Computed values

Compound	Symmetry	Case	experiment	Functional	Result
MoCo3SiGe3	P1	-	-	BEEF-vdW	density of states within about 0.2 eV of the Fermi level 0.867 states/eV per atom
Na2CaBr4	I4/mmm	-	-	evGW@r2SCAN	theoretical band gap 6.7 eV
Pb₄CdSe₂Te₃	I4mm	-	-	r²SCAN	hole mass (harmonic mean over directions) 0.249 m_e
InGa5AsSb5	P3m1	-	-	PBEsol	volume 29 Å³ per atom
Ti₃Co₃GeSi₂	P-6	+1.5% uniaxial strain along [0001]	-	PBEsol	theoretical band gap 0.0 eV
Zr₄Ta₄SiGe₃	Pm	-	-	r²SCAN	density of states within about 0.4 eV of the Fermi level 0.501 states/eV per atom; shear modulus (Hill average) 95.77 GPa; Young's modulus (Hill average) 240.9 GPa; Poisson's ratio (Hill average) 0.258; longitudinal speed of sound in a polycrystal 5.396 km/s; transverse speed of sound in a polycrystal 3.084 km/s
Ru₂Co₁₁NiZn₂	I4/mmm	+1% biaxial strain in the (001) plane	-	PBEsol	volume 11 Å³ per atom
silicon tetraiodide (SiI₄)	I-43m	-	-	MGGAC	onset of strong absorption (10 per μm) 4.607 eV; reflectance at 589 nm 7.909 %; refractive index at 589 nm 1.782; extinction coefficient at 589 nm 0.000; refractive index at 193 nm 2.827; extinction coefficient at 193 nm 0.872
BaLuMn2O6	P4/mmm	-	-	PBEsol+U	magnetic moment 0.7 μB per atom
ScCoZn	Imma	+1% biaxial strain in the (100) plane	-	r²SCAN	density of states within about 0.2 eV of the Fermi level 0.620 states/eV per atom; energy relative to the unstrained cell 1.659 meV/atom; mean in-plane stress, positive in tension 2.028 GPa
C₁₀H₈N₂O₂Te	P-1	-	-	HSE06+D3(BJ)	formation energy 0.0 eV per atom
AuCuFe₂O₄	P-6m2	+2.4% biaxial strain in the (0001) plane, other dimensions held	-	SCAN+rVV10	theoretical band gap 0.0 eV
Li₂EuGeS₄	I-42m	+0.75% biaxial strain in the (100) plane	-	PET-OMat-S (machine-learned potential)	volume 21 Å³ per atom
Fe₃Sn₂	R-3m	-	-	MACE-MPA-0 (machine-learned potential)	formation energy 0.0 eV per atom
Lu₆Te₂S	C2/m	-	-	PET-MAD-S 1.6 (machine-learned potential)	volume 27 Å³ per atom
Zr₃GeO₈	I-42m	+3.6% shear strain between [001] and [110]	-	HSE06	mean distance to the nearest neighbour 1.935 Å; shortest distance from Ge to its first shell of neighbours 1.769 Å; longest distance from Ge to its first shell of neighbours 1.772 Å
α-PbO2-type germanium dioxide	Pbcn	-	GeO2 (amorphous): optical gap 5.6 eV (absorption edge, fused glass)	r2SCANh	theoretical band gap 3.8 eV
magnesium oxide (MgO)	-	-	bulk modulus 160 GPa (NaCl-type cubic, powder, 300 K, synchrotron XRD in diamond-anvil cell)	optPBE-vdW	bulk modulus 155 GPa
TaTiNb₅Pd	Immm	-	-	HSE06	theoretical band gap 0.0 eV
Mg₃TaO₄	Cmmm	on the lattice of Mg3VO4	-	PBEsol	elastic Debye temperature 598.9 K
Pb₃Nb₂O₈	R-3m	-	-	SevenNet-0 (machine-learned potential)	volume 17 Å³ per atom
GeIn₄STe₆	P-3m1	-	-	vdW-DF3-opt1	theoretical band gap 0.0 eV
ReCu2Zn	P4/mmm	-	-	r²SCAN	density of states within about 0.4 eV of the Fermi level 0.420 states/eV per atom
SnBiAs2	R3m	-	-	HSE06	density of states within about 0.2 eV of the Fermi level 0.478 states/eV per atom; mean Fermi velocity 6.469 10⁵ m/s